First-principles data

ZrPtS4 in C2/m, -0.8% uniaxial strain along [001] / rVV10 / cell volume per atom 21.3 A^3/atom
Co5Pt3Ni2 in P2/m, No. 10 / DFT (LDA) / maximum atom-resolved spin moment 1.652 Bohr magnetons
KAlTi2O6 in Pmm2, No. 25 / DFT-PBEsol (remark: doubtful) / lattice parameter c 4.597 Å
MgAl2 in Cmcm, on the lattice of InAl2 / WC / electronic DOS in a window of about ±0.2 eV centered on the Fermi energy 0.407 states/eV per atom
NbMnCoAl in F-43m / WC / formation enthalpy -0.34 eV per atom
Sc2AlGa3N6 in Cm / AM05 / calculated energy gap 1.87 eV
SnHgSeTe, 2D form / DFT-PBEsol / lattice parameter a 4.381 Å / mean nearest-neighbour distance 2.757 Å / geometric thickness (center to center of the outermost atoms) 5.006 Å / shortest Te nearest-neighbour distance 2.714 Å / longest Te–neighbour distance in the first coordination sphere 2.714 Å
Ga3PAs2 in P3m1, No. 156 / DFT (LDA) / c33 162.9 GPa / c44 43.16 GPa / Poisson's ratio νH in the Hill approximation 0.245 / Vickers hardness (empirical model) 7.360 GPa / polycrystalline longitudinal sound velocity 5.330 km/s / polycrystalline transverse sound velocity 3.099 km/s
In2Ga2SSe3 in P3m1, No. 156, under biaxial strain of +1.5% in the (0001) plane / PBE+D3(BJ) (remark: without LO-TO splitting) / highest optical phonon frequency at Γ 278 cm-1
PdNi3 in Pmmm, No. 47 / DFT-PBEsol / magnetization M 0.56 μB per atom; vs experiment: Ni0.75Pd0.25 (alloy, Fm-3m): saturation moment per atom = 0.59 μB
3C-SiC / DFT-PBE (remark: without LO-TO splitting) / highest optical phonon frequency at Γ 777 cm-1; vs experiment: highest zone-centre phonon = 797.5 cm⁻¹ (3C (zinc blende), 292 K, FTIR reflectance)
WMo3S4Te4 in P3m1, No. 156, -2.25% axial strain in the [11-20] direction / rev-vdW-DF2 / cell volume per atom 21.2 A^3/atom
KCdSb in P4/nmm, No. 129, under biaxial strain of +2% in the (001) plane / WC / lowest q = 0 optical phonon frequency ν_opt (minus sign if imaginary) 42.47 cm-1
Sn2S3Se in Imm2, No. 44, under biaxial strain of +0.75% in the (001) plane / DFT-PBEsol / elastic strain energy 0.428 meV atom⁻¹ / mean biaxial stress (tension positive) 0.498 GPa
Mn2AuZn in P4/mmm, No. 123 / SevenNet-l3i5 (machine-learned potential) (remark: doubtful: it relaxed to a cell whose proportions differ from the given one's by over 8%) / cell volume per atom 15.7 A^3/atom
Al3PAs2 in P3m1, No. 156 / revPBE+D3(BJ) / c13 41.83 GPa / c33 162.0 GPa / c44 39.52 GPa / Poisson's ratio νH in the Hill approximation 0.267 / Vickers hardness (empirical model) 6.808 GPa / polycrystalline longitudinal sound velocity 6.471 km/s
Na2HCl in R-3m, No. 166 / HSE06@PBE / calculated direct gap Eg,dir 5.111 eV
CdIn2Se4 in Aem2 / PBE+D3(BJ) (remark: doubtful: it includes the strain energy of another functional's geometry) / formation enthalpy -0.52 eV per atom
Tc2Al in I4/mmm, No. 139 / DFT-PBEsol / cell volume per atom 13.8 A^3/atom
HT-LiCoO2, +3% axial strain in the [0001] direction / SevenNet-0 (machine-learned potential) / cell volume per atom 8.3 A^3/atom; vs experiment: unstrained LiCoO2 (R-3m): volume = 8.06 Å³/atom (diffraction)
Ag2CuIn in P3m1, +6.75% shear strain between [11-20] and [0001] / DFT-PBEsol / electronic DOS in a window of about ±0.2 eV centered on the Fermi energy 0.276 states/eV per atom / mean carrier speed at the Fermi energy 10.01 10⁵ m/s / elastic strain energy 7.681 meV atom⁻¹ / stress in shear 1.870 GPa
Co2PtNiSi4 in Pm, No. 6, under 3 GPa / PET-OMat-S (machine-learned potential) / cell volume per atom 12.6 A^3/atom
K2ZrMoO6 in P4/mmm, No. 123, under 6 GPa / PET-OMat-S (machine-learned potential) / cell volume per atom 13.1 A^3/atom
3R-CuInO2, under biaxial strain of +1.5% in the (0001) plane / PET-OMAD-S (machine-learned potential) / cell volume per atom 13.9 A^3/atom; vs experiment: unstrained CuInO2 (R-3m): volume = 13.60 Å³/atom (diffraction)
Ag5CdSn2 in Pmm2, No. 25, +1% axial strain in the [100] direction / vdW-DF-cx / electronic DOS in a window of about ±0.2 eV centered on the Fermi energy 0.261 states/eV per atom / elastic strain energy 0.616 meV atom⁻¹ / uniaxial stress (tension positive) 0.710 GPa
CuZn2InSe4 in I-42m, No. 121, under 0.5 GPa / DFT-PBE / calculated direct gap Eg,dir 0.205 eV
PdPt3Ge2Si2 in Pm, No. 6, under biaxial strain of +2.4% in the (001) plane / DFT-PBE / electronic DOS in a window of about ±0.2 eV centered on the Fermi energy 0.258 states/eV per atom / elastic strain energy 10.98 meV atom⁻¹ / mean biaxial stress (tension positive) 4.462 GPa
LaMn2Co3 in P6/mmm, No. 191 / DFT-PBEsol / calculated energy gap 0.00 eV
Ga5AlAs6 in Cm, +1% biaxial strain in the (001) plane, other dimensions held / HSE06@PBE / calculated energy gap 1.15 eV
TiMo3N2 in Imm2, No. 44, under biaxial strain of -1% in the (001) plane / PET-MAD-S 1.6 (machine-learned potential) / elastic strain energy 3.571 meV atom⁻¹ / mean biaxial stress (tension positive) -4.839 GPa
Bi2Te3 in R-3m, No. 166, under biaxial strain of +1.2% in the (0001) plane / HSE06@PBE / calculated direct gap Eg,dir 0.465 eV; vs experiment: unstrained Bi2Te3 (R-3m): smallest direct gap = 0.18 eV
SiO2 in I4/mmm, No. 139 / LAK / calculated direct gap Eg,dir 5.628 eV; vs experiment: SiO2 (P42/mnm): optical gap = 8.75 eV (single crystal, 290 K, optical absorption threshold)